Calculated properties

- MoBe2C2 in P-3m1: GGA-PBE compression modulus 259 GPa
- hexagonal GdPd₂Al₃ in P6/mmm: GGA-PBE compression modulus 111 GPa
- NaBC2 in C2: r²SCAN compression modulus 142 GPa
- NaNbN2 in R-3m: r²SCAN compression modulus 143 GPa
- LiSrNb2O6F in I-4m2: r²SCAN compression modulus 78 GPa
- V5Be2B4 in Immm, no spin: r²SCAN compression modulus 228 GPa
- RbTlPbO2 in P21/c: r2SCAN+rVV10 compression modulus 32 GPa
- cubic Lu₂CdTe₄ in Fd3̄m: r2SCAN+rVV10 compression modulus 49 GPa
- CrB-type HfNi: r²SCAN compression modulus 162 GPa
- YRu2Ge2 in I4/mmm: r²SCAN compression modulus 147 GPa
- orthorhombic TbCuGa in Pnma: GGA-PBE compression modulus 79 GPa
- LiRhAl2 in Fm-3m: r²SCAN compression modulus 130 GPa
- hexagonal CaEuP₂ in P6̄2m: r2SCAN+rVV10 compression modulus 56 GPa
- cubic Nd₄Zn₃Al in Im3̄m: r²SCAN compression modulus 56 GPa
- tetragonal TaReN in P4/nmm: r²SCAN compression modulus 360 GPa
- WB in Fm-3m: r²SCAN compression modulus 319 GPa; vs experiment: WB (I41/amd): bulk modulus = 381 GPa (powder, radial X-ray diffraction in a diamond anvil cell to 36 GPa)